With r2SCAN meta-GGA, we obtain for the (11-20) face of La2NiO6Ti (R-3, rhombohedral) (t_film = 5.6 Å) (remark: not the ground state) a net spin moment of 0.20 μB per atom.
With r2SCAN meta-GGA, we obtain for FeMn3Ni5Pt4 (Cm, monoclinic) (remark: not the ground state) a net spin moment of 1.52 μB per atom.
Calculations on a (010)-oriented film of Ca2O4V (~14 Å thick, indexed on the ordered crystal's axes, outermost Ca replaced by Sr) with DFT (PBEsol) yield a net spin moment of 0.14 μB per atom.
With r2SCAN meta-GGA, we obtain for the (001) surface of Ni2Cu (C2/c) (8.1 Å film) a net spin moment of 0.45 μB per atom.
Calculations on CrFeNbTa (P4mm, tetragonal) with r2SCAN meta-GGA yield a net spin moment of 0.26 μB per atom.
Calculations on the (10-10) face of Co3Fe (P-3m1, trigonal) (t_film = 10.6 Å) with DFT (PBEsol) (remark: doubtful) yield a net spin moment of 1.41 μB per atom.
Calculations on NpSb (Fm-3m) with HSE03 yield a net spin moment of 1.94 μB per atom.
Calculations on BaCrO4Sr (P2_1/m, monoclinic) with r²SCAN+rVV10 yield a net spin moment of 0.29 μB per atom.
With OFR2, we obtain for TaCo2Al (Fm-3m) a net spin moment of 0.50 μB per atom. As measured, it has a saturation moment per atom of 0.375 μB.
Calculations on IrO6PoRb (P312, trigonal) with mBEEF yield a net spin moment of 0.22 μB per atom.
With DFT-LDA, we obtain for CePtBi (F-43m) a net spin moment of 0.27 μB per atom.
Calculations on NiPd2 (Immm, orthorhombic) with r²SCAN+rVV10 yield a net spin moment of 0.54 μB per atom.
Calculations on the (0 1 0) face of Ca3Co4Ga2 (C2/m, monoclinic) (t_film = 8.2 Å) with r2SCAN meta-GGA yield a net spin moment of 0.49 μB per atom.
With HSE06 hybrid DFT, we obtain for the (001) surface of Pt6Ni2Al (C2/m) (7.7 Å film) a net spin moment of 0.45 μB per atom.
Calculations on the (100) surface of KMnCl3 (P4/mbm) (3.4 Å film) with HSE03 (remark: not the ground state) yield a net spin moment of 1.00 μB per atom.
Calculations on Fe4Mn3 (C2/m, monoclinic) with TM yield a net spin moment of 1.60 μB per atom.
With BEEF-vdW, we obtain for Co8V5 (R-3m, rhombohedral) a net spin moment of 0.16 μB per atom.
Calculations on Ge4Hf2Mn3 (Fmmm, orthorhombic) with r2SCAN meta-GGA yield a net spin moment of 0.62 μB per atom.
Calculations on the (101) surface of RhCo (P4/mmm) (10.5 Å film) with r2SCAN meta-GGA yield a net spin moment of 1.56 μB per atom.
With r2SCAN meta-GGA, we obtain for the (10-10) surface of CoO (P63mc) (11.7 Å film) (remark: not the ground state) a net spin moment of 1.43 μB per atom.
Calculations on a (101)-oriented film of AgEuFSe (~11 Å thick, outermost Se replaced by Te) with HSE06 hybrid DFT yield a net spin moment of 1.75 μB per atom.
Calculations on the (110) surface of ZrMoO4 (I41/amd) (5.3 Å film) with HISS yield a net spin moment of 0.33 μB per atom.
Calculations on a (100)-oriented film of MnScSi (~8 Å thick, indexed on the ordered crystal's axes, outermost Mn replaced by Cr) with r2SCAN meta-GGA yield a net spin moment of 0.94 μB per atom.
With DFT (PBEsol), we obtain for AmAs (Fm-3m) a net spin moment of 3.00 μB per atom.
Calculations on Co3NiTaZr (R3m, rhombohedral) with WC (remark: doubtful: the smearing may have much effect on the result) yield a net spin moment of 0.00 μB per atom.
Calculations on the (1 1 0) face of CoCu2Pt (P4mm, tetragonal) (t_film = 3.8 Å) with HISS yield a net spin moment of 0.60 μB per atom.
Calculations on Cl6K3Ti (R-3, rhombohedral) with r2SCAN meta-GGA yield a net spin moment of 0.10 μB per atom.
Calculations on AgBr6KRe (P312, trigonal) with r2SCAN meta-GGA yield a net spin moment of 0.33 μB per atom.
Calculations on the (10-10) face of MnSn2Y6 (P-62m, hexagonal) (t_film = 20.9 Å) with HSE06 hybrid DFT yield a net spin moment of 0.02 μB per atom.
With rVV10, we obtain for a two-dimensional crystal of MnPdTe2 (R3m, rhombohedral) (1L nanosheet) a net spin moment of 0.88 μB per atom.
Calculations on O4SnV (I4_1md, tetragonal) with DFT (PBEsol) yield a net spin moment of 0.17 μB per atom.
Calculations on the (0 1 0) face of Al2Mn (Fddd, orthorhombic) (t_film = 7.9 Å) with r2SCAN meta-GGA yield a net spin moment of 0.98 μB per atom.